Formula	Symmetry	Theory	Result	experimental value
Ta3TiC2	P3m1	HSE	calculated band gap 0.0 eV	-
PtMo3	P2/m	HSE12s	V/N 15 Å3/atom	PtMo3 (Pm-3n): volume = 15.50 Å³/atom (diffraction)
TiPbO3	P2_1/m	GGA-PBEsol	static dielectric constant ε0 25	TiPbO3 (perovskite, P4mm): static permittivity = 200 (approximate value)
AlNi2Mo	P4/mmm	SCAN+rVV10	mean density of states in a window of roughly ±0.2 eV centred on EF 0.838 states/eV per atom; mean Fermi velocity ⟨vF⟩ 3.514 10⁵ m/s	-